DFT results

Compound; Symmetry; Case; Theory; Remark; Result; experiment
fluorite-type LaH2; Fm-3m; +1% biaxial strain in the (001) plane, other dimensions held; r²SCAN; -; electron-phonon resistivity at 300 K 22.8 μΩ-cm; unstrained LaH2 (Fm-3m): resistivity = 30 μΩ cm (295 K)
hcp Mg; P63/mmc; +3% biaxial strain in the (10-10) plane; PET-OMAD-S (machine-learned potential); -; mean atomic volume 23.4 Å^3/atom; unstrained Mg (P63/mmc): volume = 23.79 Å³/atom (diffraction)
intermetallic LiBaBi; P63/mmc, hexagonal; -; LDA; -; calculated minimum direct band gap 0.531 eV; -
NaTl-type LiZn; -; -; GGA-PBEsol; -; ΔHf -0.20 eV per atom; -
Hf2N2S; P-3m1, trigonal; -; LDA; -; calculated minimum direct band gap 1.847 eV; -
GeC; R-3m, rhombohedral; under uniaxial strain of +3% in the [1-100] direction, other dimensions fixed; GGA-PBEsol; -; calculated minimum direct band gap 1.175 eV; -
titanium ruthenium carbide (Ti2RuC); P63/mmc, hexagonal; -; r²SCAN; -; DOS within ~0.2 eV of EF 0.695 states/eV per atom; -
Ni2Si; I4/mmm; -; GGA-PBEsol; -; "calculated density 6.660 g/cm3; average distance from each atom to its closest neighbor 2.278 Å; lattice parameter a 3.623 Å; c-axis lattice parameter 5.526 Å; avg. NN distance at the Ni site (10 neighbors) 2.489 Å"; Ni2Si (orthorhombic, Pnma): density = 7.23 g/cm³
yttrium indium nitride (YInN2); P-4m2, tetragonal; -; GGA-PBE; without LO-TO splitting; highest Γ-point phonon frequency 543 1/cm; -
ordered InP0.5Sb0.5; R-3m, rhombohedral; -; PET-OMat-S (machine-learned potential); without LO-TO splitting; highest Γ-point phonon frequency 172 1/cm; -
intermetallic TiNbRu2; P4/mmm, tetragonal; -; MACE-MPA-0 (machine-learned potential); -; "second-order elastic constant C44 57.51 GPa; ν_VRH 0.352; polycrystalline longitudinal elastic wave velocity vl 5.840 km s⁻¹; polycrystalline transverse sound velocity 2.789 km s⁻¹; Debye temperature ΘD from the average sound velocity 376.4 K"; -
wurtzite MgSe; P63mc; at 3 GPa; GGA-PBEsol; doubtful; c-axis phonon thermal conductivity κph at T = 300 K 12.29 W m⁻¹ K⁻¹; -
BP; P63/mmc; -; GGA-PBE; doubtful: it includes the strain energy of another functional's geometry; relative energy vs. the sphalerite-type polymorph 1218 meV per atom; -
LaN2; Fm-3m; -; LDA; doubtful: the cell is unstable against strain in DFT; "second-order elastic constant C11 32.21 GPa; second-order elastic constant C12 156.5 GPa; second-order elastic constant C44 32.47 GPa"; -
AlBNP; P3m1; -1.5% uniaxial strain along [1-100]; PET-MAD-S 1.6+D3(BJ) (machine-learned potential); -; "E(ε) − E(0) 2.821 meV per atom; longitudinal stress in uniaxial tension (+) or compression (−) -5.286 GPa"; -
GaBAs2; P-4m2, tetragonal; -; GGA-PBEsol; -; bulk elastic modulus 96 GPa; -
1T-PdTe2; -; -4.5% strain applied along the [11-20] axis; LDA; -; "DOS within ~0.2 eV of EF 0.476 states/eV per atom; average Fermi velocity 6.930 10⁵ m/s"; -
B4As3N; P-43m; -; LDA; -; bulk elastic modulus 178 GPa; -
indium nitride (InN); -; +3.6% strain applied along the [11-20] axis; GGA-PBEsol; -; "polycrystalline transverse sound velocity 2.810 km s⁻¹; Debye temperature ΘD from the average sound velocity 374.9 K"; unstrained InN (P63mc): Debye temperature = 660 K (calorimetric, fit over narrow temperature range, heat capacity Debye fit)
ordered Hf0.5Zr0.5WN2; I-4m2, tetragonal; -; GGA-PBEsol; -; frequency of the lowest Γ-point optical mode (negative values denote imaginary frequencies) -194.8 1/cm; -
intermetallic Rb3W; Fm-3m, cubic; -; GGA-PBEsol; -; mean atomic volume 40.3 Å^3/atom; -
lithium iodide (LiI); P63mc, hexagonal; -; LDA; -; bulk elastic modulus 19 GPa; LiI (rock-salt, Fm-3m): bulk modulus = 17.2 GPa
Al4AsBi3; P-4m2, tetragonal; -; GGA-PBEsol; -; "second-order elastic constant C44 31.14 GPa; ν_VRH 0.283; polycrystalline longitudinal elastic wave velocity vl 3.761 km s⁻¹; polycrystalline transverse sound velocity 2.070 km s⁻¹; Debye temperature ΘD from the average sound velocity 222.3 K"; -
titanium tantalum nitride (TiTaN); P3m1, trigonal; in the unit cell of TiWN; GGA-PBEsol; -; "DOS within ~0.2 eV of EF 0.251 states/eV per atom; average Fermi velocity 4.031 10⁵ m/s; direction-averaged ωp 3.323 eV; free-carrier plasma energy in the ab plane 3.090 eV; intraband plasma energy for polarisation parallel to the c axis 3.744 eV; ρ × λ (directional average) 21.52 10⁻¹⁶ Ω m²"; -